Computed values

formula & symmetry & case & theory & remark & result & lab value \\
\hline
L12 Co$_{3}$Ti & - & - & DFT (PBEsol) & - & density of states within about 0.2 eV of the Fermi energy 1.312 states/eV per atom; mean Fermi speed 2.312 10⁵ m/s; spin polarization near the Fermi level -43.90 %; highest spin moment of any atom 0.927 μB & - \\
Pt2Ti2GeSi3 & Pm & - & optB86b-vdW & - & density of states within about 0.2 eV of the Fermi energy 0.619 states/eV per atom & - \\
RuPbPAs & P3m1 & - & DFT-LDA & - & density of states within about 0.2 eV of the Fermi energy 0.590 states/eV per atom; mean Fermi speed 4.891 10⁵ m/s & - \\
Mn-Fe-Pt compound MnFePt$_{2}$ & I$\bar{4}$m2 & - & DFT (PBEsol) & - & density of states within about 0.2 eV of the Fermi energy 0.756 states/eV per atom; mean Fermi speed 3.078 10⁵ m/s; spin polarization near the Fermi level 56.00 %; highest spin moment of any atom 3.339 μB & - \\
zirconium tantalum silicide (ZrTa$_{2}$Si$_{6}$) & C222 & - & r2SCAN meta-GGA & - & density of states within about 0.2 eV of the Fermi energy 0.210 states/eV per atom & - \\
Cu$_{2}$OSe & P$\bar{4}$m2 & -0.8% biaxial strain in the (001) plane & DFT (PBE) & - & density of states within about 0.2 eV of the Fermi energy 0.440 states/eV per atom; mean Fermi speed 4.592 10⁵ m/s; strain-induced change in total energy 0.724 meV per atom; direction-averaged in-plane stress σ$_{ip}$ (positive for tension) -0.821 GPa & - \\
CSi$_{3}$ & R3m & - & DFT (PBEsol) & - & density of states within about 0.2 eV of the Fermi energy 0.215 states/eV per atom & - \\
NiCoGeSi & P2$_{1}$/m & +2% biaxial strain in the (010) plane, other dimensions held & DFT (PBEsol) & - & density of states within about 0.2 eV of the Fermi energy 0.395 states/eV per atom; direction-averaged in-plane stress σ$_{ip}$ (positive for tension) 7.365 GPa & - \\
scandium ruthenium iron oxide (ScRuFe$_{2}$O$_{6}$) & R3 & +0.75% shear strain between [0001] and [11-20] & DFT (PBEsol) & doubtful & density of states within about 0.2 eV of the Fermi energy 0.397 states/eV per atom; spin polarization near the Fermi level -66.84 % & - \\
indium antimonide (InSb) & P4/mmm & - & vdW-DF-C09 & - & density of states within about 0.2 eV of the Fermi energy 0.530 states/eV per atom; mean Fermi speed 10.91 10⁵ m/s & - \\
potassium aluminum ruthenium oxide (KAlRu$_{2}$O$_{6}$) & Imm2 & +1% biaxial strain in the (001) plane & DFT-LDA & doubtful: the average over energy may be far from the value at the Fermi level itself, and can even change the other way & density of states within about 0.2 eV of the Fermi energy 0.666 states/eV per atom & - \\
L10 FeNi & - & - & DFT (PBEsol) & - & density of states within about 0.2 eV of the Fermi energy 0.632 states/eV per atom; mean Fermi speed 4.613 10⁵ m/s; spin polarization near the Fermi level -32.94 %; highest spin moment of any atom 2.564 μB & FeNi (alloy, Fm-3m): ordered moment = 2.6 μB (for Fe, neutron diffuse scattering) \\
tantalum tin sulfide (TaSnS$_{4}$) & - & free-standing 2D crystal, +0.75% uniaxial strain in its plane, at right angles to a shortest lattice vector & DFT-LDA & - & density of states within about 0.2 eV of the Fermi energy 0.419 states/eV per atom; strain-induced change in total energy 0.580 meV per atom; uniaxial stress (tension positive) 0.557 N/m & - \\
tantalum selenide (TaSe$_{2}$) & - & free-standing 2D crystal, -2% biaxial strain in its plane & r2SCAN meta-GGA & - & density of states within about 0.2 eV of the Fermi energy 0.761 states/eV per atom; strain-induced change in total energy 13.14 meV per atom; average in-plane stress (tensile positive) -3.098 N/m & - \\
Ir-Pt-Co-Al compound IrPtCoAl$_{3}$ & P4mm & +1.6% uniaxial strain along [100] & DFT (PBE) & - & density of states within about 0.2 eV of the Fermi energy 0.420 states/eV per atom & - \\
ordered Sn$_{0.5}$Ge$_{0.5}$ & Imm2 & -0.5% biaxial strain in the (001) plane & vdW-DF-C09 & - & density of states within about 0.2 eV of the Fermi energy 0.053 states/eV per atom & - \\
ZnNdSbO & P4/nmm & +0.75% biaxial strain in the (001) plane & DFT-LDA & - & density of states within about 0.2 eV of the Fermi energy 2.630 states/eV per atom; spin polarization near the Fermi level 95.96 %; highest spin moment of any atom 2.954 μB; strain-induced change in total energy 0.710 meV per atom; direction-averaged in-plane stress σ$_{ip}$ (positive for tension) 0.978 GPa & - \\
platinum palladium silicide (Pt$_{3}$PdSi$_{4}$) & Pm & - & DFT (PBEsol) & - & density of states within about 0.2 eV of the Fermi energy 0.232 states/eV per atom & - \\
RuPt2Ni & P4/mmm & - & DFT (PBEsol) & - & density of states within about 0.2 eV of the Fermi energy 1.531 states/eV per atom & - \\
VTi$_{3}$C$_{2}$N$_{2}$ & Cm & - & PW91 & - & density of states within about 0.2 eV of the Fermi energy 0.438 states/eV per atom & - \\
Nb2Ta3C5 & C2/m & - & r2SCAN meta-GGA & - & density of states within about 0.2 eV of the Fermi energy 0.332 states/eV per atom & - \\
Tc-Al compound Tc$_{2}$Al & I4/mmm & -2.25% uniaxial strain along [001], other dimensions held & r2SCAN meta-GGA & - & density of states within about 0.2 eV of the Fermi energy 0.517 states/eV per atom; mean Fermi speed 4.601 10⁵ m/s; strain-induced change in total energy 8.036 meV per atom; uniaxial stress σ (positive in tension) -7.701 GPa & - \\
tantalum platinum selenide (TaPt$_{2}$Se$_{6}$) & C2/m & - & optB88-vdW & - & density of states within about 0.2 eV of the Fermi energy 0.496 states/eV per atom & - \\
tantalum arsenide (Ta$_{3}$As$_{5}$) & Pmmm & - & DFT (PBE) & - & density of states within about 0.2 eV of the Fermi energy 0.559 states/eV per atom & - \\